NaCl-type YAs; r2SCAN+rVV10; formation enthalpy: -1.83 eV atom⁻¹ [experiment: formation enthalpy -324 kJ/mol (298 K, thermochemical tables)]
CaScH₅ in C2/c, No. 15; r2SCAN; formation enthalpy: -0.60 eV atom⁻¹